Task: estimate the r2SCAN meta-GGA result for tetragonal K<sub>2</sub>MgH<sub>4</sub> (I4/mmm).
Answer: enthalpy of formation -0.35 eV per atom

Q: What does r2SCAN meta-GGA give for Ca3SbN (Pm-3m)?
A: The volume is 22.8 A^3/atom.
In the lab, Ca3SbN (Pm-3m) shows a volume of 22.87 Å³/atom (diffraction).

Task: estimate the r2SCAN meta-GGA result for tetragonal LiGe (I4<sub>1</sub>/a).
Answer: crystal density 3.87 g cm⁻³, ΔE vs. competing phases -21 meV per atom, cohesive energy (E<sub>coh</sub>) 3.03 eV per atom and electronic DOS g(E<sub>F</sub>) 0.06 per eV per atom
Experiment gives it a density of 3.75 g/cm³.

Q: What does r²SCAN+rVV10 give for ZrGeTe3Se (Cmc21)?
A: The enthalpy of formation is -0.70 eV per atom.

Q: What does r²SCAN+rVV10 give for Hg3InSe4Br (P1)?
A: The volume is 29.4 A^3/atom.

Task: estimate the r²SCAN, for the best-conducting or the mean polarisation result for orthorhombic Sr<sub>2</sub>Ru<sub>2</sub>Ge (Immm) (remark: above a zero of ε1 at 2.61 eV that is too damped to count).
Answer: lowest plasmon energy (best-conducting or mean polarization) 12.10 eV

Task: estimate the rev-vdW-DF2 result for orthorhombic Sc<sub>2</sub>S<sub>2</sub>BrCl (Pmm2).
Answer: enthalpy of formation -2.04 eV per atom

Task: estimate the r2SCAN meta-GGA result for trigonal RuAs<sub>2</sub>O<sub>6</sub> (P-31m) (remark: without LO-TO splitting).
Answer: highest phonon wavenumber at q = 0 (without LO–TO splitting) 748 cm-1

Task: estimate the r²SCAN+rVV10 result for monoclinic MgZn(OH)<sub>4</sub> (P2/m).
Answer: calculated direct gap E<sub>g</sub>^dir 3.88 eV

Q: What does GGA-PBEsol give for orthorhombic NiZn (Pmma)?
A: The room-temperature resistivity is 5.5 μΩ·cm.

Task: estimate the rev-vdW-DF2 result for β-PtO2 (Pnnm).
Answer: crystal density 11.56 g cm⁻³
Measurements on PtO2 (P-3m1) find a density of 10.2 g/cm³.

Task: estimate the r²SCAN+rVV10 result for orthorhombic BaRhH<sub>2</sub> (Cmcm).
Answer: largest principal value of the plasma frequency tensor 4.86 eV and ħω_p,max − ħω_p,min 3.22 eV